Computed values

Formula & Symmetry & System & Functional & Result & measured \\
\hline
CrMo5Zr2N8 & P2/m & +2.4% (001) biaxial strain & DFT (PBEsol) & cell parameter a 5.074 Å; length of lattice vector b 2.950 Å; c-axis length 11.16 Å; ρ 8.212 g/cm3; mean nearest-neighbor separation 2.151 Å; shortest center-to-vertex distance in the Zr coordination polyhedron 2.246 Å & - \\
WGeSi & I4mm & +0.75% (001) biaxial strain & DFT (PBE) & cell parameter a 3.310 Å; c-axis length 8.056 Å; ρ 10.71 g/cm3; mean nearest-neighbor separation 2.646 Å; shortest center-to-vertex distance in the Ge coordination polyhedron 2.636 Å; maximum distance from Ge to its first-shell neighbors 2.723 Å & - \\
Ga4Cu4NiIr & P4mm & - & DFT (PBEsol) & cell parameter a 3.038 Å; c-axis length 13.90 Å; ρ 10.15 g/cm3; mean nearest-neighbor separation 2.535 Å; shortest center-to-vertex distance in the Ga coordination polyhedron 2.496 Å; maximum distance from Ga to its first-shell neighbors 3.047 Å & - \\
Ta2O5 & I4/mmm & - & DFT-LDA & cell parameter a 5.204 Å; c-axis length 9.540 Å; ρ 5.681 g/cm3; mean nearest-neighbor separation 1.894 Å; minimum distance from Ta to any other atom 1.872 Å & Ta2O5 (α, tetragonal): density = 8.53 g/cm³ (X-ray) \\
Cr2SiO4 & Fddd & ε_[001] = -1.5%, uniaxial & DFT (PBE) & cell parameter a 5.778 Å; length of lattice vector b 10.07 Å; c-axis length 10.90 Å; ρ 4.104 g/cm3; mean nearest-neighbor separation 1.742 Å; shortest center-to-vertex distance in the Si coordination polyhedron 1.647 Å & Cr2SiO4 (Fddd): a = 5.701, b = 9.585, c = 11.165 Å (diffraction, on the paper's own axes) \\
Ga3N2P & P6_3mc & under 1.5 GPa & DFT (PBEsol) & cell parameter a 3.370 Å; c-axis length 16.87 Å; ρ 5.366 g/cm3; mean nearest-neighbor separation 2.007 Å; shortest center-to-vertex distance in the P coordination polyhedron 2.219 Å; maximum distance from P to its first-shell neighbors 2.344 Å & - \\
SrSc2HfO6 & Imm2 & +0.75% biaxial strain in the (001) plane & DFT (PBEsol) & cell parameter a 5.796 Å; length of lattice vector b 7.992 Å; c-axis length 5.447 Å; ρ 5.950 g/cm3; mean nearest-neighbor separation 2.066 Å; shortest center-to-vertex distance in the Hf coordination polyhedron 2.006 Å & - \\
Sn3SiO8 & Immm & - & DFT (PBE) & cell parameter a 6.196 Å; length of lattice vector b 6.627 Å; c-axis length 6.640 Å; ρ 6.239 g/cm3; mean nearest-neighbor separation 1.924 Å & - \\